DFT results

## Ba3TiSe5 (I4/mcm), on the lattice of Ba3SiSe5
r2SCAN results
mean distance to the nearest neighbour: 2.777 Å
mean distance from the Ti site to its 4 nearest neighbours: 2.351 Å

## Rb₂PdF₂IBr (Pm)
SevenNet-0 (machine-learned potential) results
shear modulus (Hill average): 5.15 GPa
Young's modulus (Hill average): 13.48 GPa
highest zone-centre vibration of the computed cell: 327.8 cm⁻¹
energy of mixing from Rb2PdF2Br2 and Rb2PdF2I2 in the Pmm2 structure: -1.535 meV/atom
Poisson's ratio (Hill average): 0.308
longitudinal speed of sound in a polycrystal: 2.139 km/s

## Fe-Al compound FeAl (Imma), (001) plane strained biaxially by +1%
r2SCAN results
theoretical band gap: 0.00 eV
experimental value: unstrained FeAl (Pm-3m): band gap = 0 eV (metallic, no gap)

## V₂S₅ (vanadium sulfide) (P2₁/m)
HSE06+D3(BJ) results
theoretical band gap: 0.44 eV

## Te (P3₁21), -0.5% [0001] uniaxial strain
PBEsol results
remark: doubtful: it relaxed to a cell whose proportions differ from the given one's by over 8%
theoretical band gap: 0.00 eV
experimental value: unstrained Te (P3121): band gap = 0.33 eV

## ZnCdAl₂Ga₂O₈ (C2/m)
r²SCAN+D3(BJ) results
mean electron effective mass: 0.29 m_e

## TaO (tantalum oxide) (P4/nmm)
r2SCAN results
lattice constant a: 2.850 Å
lattice constant c: 5.638 Å
density: 14.29 g/cm³
mean distance to the nearest neighbour: 2.186 Å
shortest distance from Ta to its first shell of neighbours: 2.186 Å
longest distance from Ta to its first shell of neighbours: 2.406 Å

## Sn4SSe2Te (C2/m)
r2SCAN results
lattice constant a: 14.29 Å
lattice constant b: 4.283 Å
lattice constant c: 7.347 Å
density: 5.929 g/cm³
mean distance to the nearest neighbour: 2.967 Å
β of the conventional cell: 99.28 °

## NbTiGe₂ (niobium titanium germanide) (P2/m)
HSE06 results
theoretical band gap: 0.00 eV

## Mg₂Sn₂P₃As (C2)
PBEsol results
mean electron effective mass: 0.11 m_e

## BaGa₂O₄ (barium gallium oxide) (P2₁), in the unit cell of SrGa₂O₄
PBEsol results
lowest optical phonon at the zone centre (negative if imaginary): 60.26 cm⁻¹
mean electronic relative permittivity: 3.605
long-wavelength refractive index (mean over directions): 1.899

## Al₅PAsSb₃ (Imm2), 3 GPa
r2SCAN results
volume: 25.0 Å³/atom

## SrBePH (P3m1)
HSE06 results
theoretical band gap: 2.12 eV

## Pd-Ni compound Pd₅Ni (P4/mmm)
SevenNet-0 (machine-learned potential) results
formation energy: 0.01 eV/atom

## Ca₄N₂ClI (R3̄m), (112̄0) plane strained biaxially by +1.2%
PBEsol results
volume: 20.6 Å³/atom

## Sr₄PbTe₃Se₂ (Cm)
MACE-MPA-0 (machine-learned potential) results
transverse speed of sound in a polycrystal: 2.091 km/s
elastic Debye temperature: 211.4 K

## BaPtCdSn2 (Imm2)
MACE-MPA-0 (machine-learned potential) results
volume: 27.6 Å³/atom

## cubic ZrO₂
r²SCAN+D3(BJ) results
volume: 10.9 Å³/atom
experimental value: volume = 11.34 Å³/atom (diffraction)

## Cr₂GaC (chromium gallium carbide) (C2/m)
PBEsol results
remark: doubtful: it relaxed to a cell whose proportions differ from the given one's by over 8%
lowest optical phonon at the zone centre (negative if imaginary): 114.5 cm⁻¹

## Ta-Cr compound Ta₄Cr (R3̄m)
r2SCAN results
volume: 16.7 Å³/atom

## YIr2B2C (I4/mmm)
PBEsol results
volume: 12.3 Å³/atom

## L10 TaIr
PET-MAD-S 1.6 (machine-learned potential) results
volume: 16.0 Å³/atom
experimental value: TaIr (Pmma): volume = 15.47 Å³/atom (diffraction)

## TaCo2B2 (I4/mmm), -2.25% biaxial strain in the (110) plane
HSE03 results
lowest optical phonon at the zone centre (negative if imaginary): 160.8 cm⁻¹

## Mg-Y-Ir-Ga compound MgYIr₂Ga₂ (P3̄m1), (0001) plane strained biaxially by +2%
MACE-MPA-0 (machine-learned potential) results
energy relative to the unstrained cell: 9.869 meV/atom
mean in-plane stress, positive in tension: 4.361 GPa